Compound	Symmetry	Case	Method	Remark	ω_max(Γ) [cm⁻¹]	expt.
Al4SbP3	P-43m, cubic	-	r²SCAN	without LO-TO splitting	414	-
Co4HfTiGe4	Cmmm, orthorhombic	-	GGA-PBE	without LO-TO splitting	348	-
cubic LaAlO3	Pm-3m, cubic	+2.25% shear deformation between [001] and [110]	GGA-PBE	without LO-TO splitting	647	-
ZrTiCu2	Amm2, orthorhombic	-	PET-OMAD-S (machine-learned potential)	without LO-TO splitting	253	-
CoCl2	-	two-dimensional crystal, uniaxial strain of +1.5% parallel to the shortest primitive vector	r²SCAN	without LO-TO splitting	263	-
BAlSb2	P-4m2, tetragonal	under uniaxial strain of +2.4% in the [110] direction	GGA-PBEsol	without LO-TO splitting	513	-
NaCl	-	under uniaxial strain of +1% in the [001] direction	LDA	doubtful; without LO-TO splitting	201	NaCl (Fm-3m): highest zone-centre phonon 164 cm⁻¹ (film, far-infrared transmission)
Be2RuPt	P4/mmm, tetragonal	at a pressure of 8 GPa	r²SCAN+rVV10	without LO-TO splitting	529	-
ScTaO4	P-4m2, tetragonal	-	r²SCAN+D3(BJ)	without LO-TO splitting	696	-
Hf2PbSiO8	I-4m2, tetragonal	-	MACE-MPA-0+D3(BJ) (machine-learned potential)	without LO-TO splitting	912	-
Sc2MgO4	R3m, rhombohedral	at a pressure of 5 GPa	GGA-PBEsol	without LO-TO splitting	681	-
NbV	Cmmm, orthorhombic	+1.5% shear deformation between [100] and [001]	MACE-MPA-0 (machine-learned potential)	without LO-TO splitting	193	-
tetragonal GeO2	-	under uniaxial strain of +1.6% in the [100] direction	GGA-PBE	without LO-TO splitting	779	unstrained GeO2 (rutile-type, P42/mnm): highest zone-centre phonon 873 cm⁻¹ (300 K, micro-Raman spectroscopy)
GaP	-	-	GGA-PBEsol	without LO-TO splitting	357	highest zone-centre phonon 366 cm⁻¹ (300 K, infrared reflectivity)
BaSnTe2	R-3m, rhombohedral	-	revPBE	without LO-TO splitting	114	-
Al3GaO6	Cm, monoclinic	-3% (010) biaxial strain	GGA-PBEsol	without LO-TO splitting	852	-
zinc-blende CdSe	-	under uniaxial strain of +3% in the [001] direction	PET-OMat-S (machine-learned potential)	without LO-TO splitting	156	unstrained CdSe (zincblende, F-43m): zone-centre TO phonon 169 cm⁻¹ (300 K)
TaNbTe8	P422, tetragonal	-	GGA-PBE	without LO-TO splitting	212	-
InAl5P3As3	Cm, monoclinic	-	GFN1-xTB (tight binding)	without LO-TO splitting	416	-
GaAl4P5	Imm2	-	LDA	without LO-TO splitting	456	-
Cs2FBr	Fm-3m, cubic	-	GGA-PBEsol	without LO-TO splitting	108	-
BePd	Pm-3m, cubic	constrained to the BeNi lattice	GGA-PBEsol	without LO-TO splitting	588	-
Cd6SSe4Te	P3m1, trigonal	-	GGA-PBE	without LO-TO splitting	259	-
rock-salt HfN	Fm-3m, cubic	-	GGA-PBE	without LO-TO splitting	479	-